First-principles data

According to PBEsol, MnWO₄(001) surface in P2/c, #13 (7.5 Å thick film) has an ionization energy of 5.26 eV. According to rev-vdW-DF2, an isolated sheet of PtPdSe₂S₂ in Pc, #7 (1-layer slab) has a mean distance to the nearest neighbour of 2.305 Å, a height between the outermost atoms of 5.419 Å, a lattice constant a of 5.591 Å and a lattice constant b of 5.722 Å. According to PBE, Ti₂InN₃ in P3̄m1, #164 has a density of states within about 0.4 eV of the Fermi level of 0.285 states/eV per atom. As measured, In (I4/mmm) has a density of 7.31 g/cm³ (A6, 298 K). At the PBE level, body-centered tetragonal In shows a density of 6.938 g/cm³, a mean distance to the nearest neighbour of 3.350 Å and a mean distance from In to its 12 nearest neighbours of 3.391 Å. According to HSE06, a Fe_Ir× center in FeCuIr₄Se₈ in F4̄3m, #216 (28-atom simulation cell) (remark: not the ground state) has a net spin moment of the cell of 11 μB and a largest spin moment on one atom of 3.719 μB. Experimentally, MgZnO2 (alloy, P63mc) has a band gap of 4.5 eV (film). According to HSE06@PBE, MgZnO₂ in R3̄m, #166 has a calculated smallest direct gap of 4.853 eV. At the PBE level, a Bi_Sn center (site 2 of 3) in CdSn₅O₆ in Pmm2, #25 (1 of 10 replaced) shows a substitution energy of 0.82 eV. According to PET-MAD-S 1.6 (machine-learned potential), a V_Ti× center (next to 6 N) in Ti₂HfCN₂ in P3m1, #156 (+2.4% biaxial (0001) strain, 24-atom supercell, elemental reference states) has a defect formation energy of 4.24 eV. At the PBEsol level, B1 LuS(110) surface (5.6 Å thick film) shows a surface energy of 1.21 J/m2. According to PBE, BaHgO₂(112̄0) surface in R3̄m, #166 (4.2 Å thick film) has a surface energy of 0.30 J/m2. At the PBEsol level, a Te_Se center in Ti₂SeS in Imm2, #44 (doped with 25% tellurium) shows a density of states within about 0.4 eV of the Fermi level of 0.359 states/eV per atom. According to LDA, an Au_Cu center in CuOsO₃ in R3̄c, #167 (1 of 8 replaced) (remark: doubtful: it includes the strain energy of another functional's geometry) has a substitution energy of 2.64 eV.